Computed values

r2SCAN+rVV10 run on UCo2Ni2In [Imm2] finished: near-Fermi-level density of states (DOS, window half-width ≈ 0.4 eV) = 0.981 states/eV per atom
PBEsol run on Sr2ScRuO6 [Fm-3m] (remark: not the ground state) finished: near-Fermi-level density of states (DOS, window half-width ≈ 0.4 eV) = 0.304 states/eV per atom, electron spin polarization in an energy window around E_F = 17.56 %, max. atomic spin moment m_s = 1.571 μ_B [experiment: Sr2ScRuO6 (P21/c): ordered moment 1.97 μB (for Ru, 3 K, neutron powder diffraction)]
BLYP run on Ba3Al2Se6 [I4/mmm] finished: near-Fermi-level density of states (DOS, window half-width ≈ 0.4 eV) = 0.139 states/eV per atom
PBEsol run on La4Li4SiGe3 [C2] finished: near-Fermi-level density of states (DOS, window half-width ≈ 0.4 eV) = 0.831 states/eV per atom, Voigt–Reuss–Hill shear modulus = 18.11 GPa, E_VRH = 48.65 GPa, ν_VRH = 0.343, polycrystalline longitudinal sound velocity = 3.892 km/s, transverse elastic wave velocity in the polycrystal = 1.903 km/s
mBEEF run on HfPd6Al [Cmmm], ordered Cmmm structure finished: near-Fermi-level density of states (DOS, window half-width ≈ 0.4 eV) = 0.483 states/eV per atom
r²SCAN run on Ba7Y3O2 [Cmmm], using the Ba7In3O2 cell parameters finished: near-Fermi-level density of states (DOS, window half-width ≈ 0.4 eV) = 1.338 states/eV per atom, Voigt–Reuss–Hill shear modulus = 10.78 GPa, E_VRH = 28.70 GPa, ν_VRH = 0.332, polycrystalline longitudinal sound velocity = 2.869 km/s, transverse elastic wave velocity in the polycrystal = 1.440 km/s
LDA run on Y3Sc2SiTe5 [C2/m], -0.8% (010) biaxial strain finished: near-Fermi-level density of states (DOS, window half-width ≈ 0.4 eV) = 0.305 states/eV per atom
r2SCAN+SOC run on Ge10SiC [Cm] finished: near-Fermi-level density of states (DOS, window half-width ≈ 0.4 eV) = 0.080 states/eV per atom
r²SCAN run on C3GeSi10 [R3m] finished: near-Fermi-level density of states (DOS, window half-width ≈ 0.4 eV) = 0.118 states/eV per atom
r2SCAN+rVV10 run on CaLa3Ni2Si2 [P1], using the CaLa3Pt2Si2 cell parameters finished: near-Fermi-level density of states (DOS, window half-width ≈ 0.4 eV) = 0.806 states/eV per atom
BEEF-vdW run on IrPtRh4Ni2Al8 [Imm2] finished: near-Fermi-level density of states (DOS, window half-width ≈ 0.4 eV) = 0.457 states/eV per atom
rVV10 run on Nb2SSeTe2 [P3m1], biaxially strained by +1% in the (0001) plane, cell otherwise fixed finished: near-Fermi-level density of states (DOS, window half-width ≈ 0.4 eV) = 0.780 states/eV per atom, strain energy E_s = 2.439 meV atom⁻¹, mean in-plane stress σ_∥ (positive = tensile) = 1.472 GPa
AM05 run on Y5Ge3 [P6_3/mcm], 6 GPa finished: near-Fermi-level density of states (DOS, window half-width ≈ 0.4 eV) = 0.633 states/eV per atom
LDA run on ScFeSi [Pnma] finished: near-Fermi-level density of states (DOS, window half-width ≈ 0.4 eV) = 1.004 states/eV per atom
optB86b-vdW run on TaVSn2Se8 [P-1] finished: near-Fermi-level density of states (DOS, window half-width ≈ 0.4 eV) = 0.460 states/eV per atom, electron spin polarization in an energy window around E_F = 39.10 %, max. atomic spin moment m_s = 1.373 μ_B
rVV10 run on Nb2Mo3Se10 [Cm], -3.6% biaxial strain in the (001) plane, other dimensions held finished: near-Fermi-level density of states (DOS, window half-width ≈ 0.4 eV) = 0.338 states/eV per atom, strain energy E_s = 24.98 meV atom⁻¹, mean in-plane stress σ_∥ (positive = tensile) = -5.740 GPa
HSE06 run on La3YAu4Pb4 [C2/m], on the lattice of La3YAu4Ge4 finished: near-Fermi-level density of states (DOS, window half-width ≈ 0.4 eV) = 0.379 states/eV per atom
HSE06 run on ZrCrAs [Pnma], on the lattice of ZrCrP finished: near-Fermi-level density of states (DOS, window half-width ≈ 0.4 eV) = 0.242 states/eV per atom, max. atomic spin moment m_s = 3.259 μ_B
r²SCAN run on SrCa3Hf4Sb8 [R-3m], 6 GPa finished: near-Fermi-level density of states (DOS, window half-width ≈ 0.4 eV) = 0.193 states/eV per atom
v2-sregTM run on WNb3S7Te [Pm], +2.4% (001) biaxial strain finished: near-Fermi-level density of states (DOS, window half-width ≈ 0.4 eV) = 0.581 states/eV per atom
LDA run on Hf3Mo4N7 [C2/m] finished: near-Fermi-level density of states (DOS, window half-width ≈ 0.4 eV) = 0.437 states/eV per atom
PBEsol+D3(BJ)-ATM run on PuAl [P4/mmm] finished: near-Fermi-level density of states (DOS, window half-width ≈ 0.4 eV) = 1.872 states/eV per atom, electron spin polarization in an energy window around E_F = 45.81 %, frequency of the highest optical mode at Γ in the computed cell = 317.2 1/cm, max. atomic spin moment m_s = 4.214 μ_B
PBEsol+SOC run on Ca4Co3Ir3Pb2 [R-3m], +3% biaxial strain in the (0001) plane finished: near-Fermi-level density of states (DOS, window half-width ≈ 0.4 eV) = 1.050 states/eV per atom, max. atomic spin moment m_s = 1.491 μ_B, highest atom-resolved orbital moment m_L in absolute value = 0.189 μ_B
r2SCAN+D3(BJ) run on TaWSSe3 [P-3m1], 2 GPa finished: near-Fermi-level density of states (DOS, window half-width ≈ 0.4 eV) = 0.316 states/eV per atom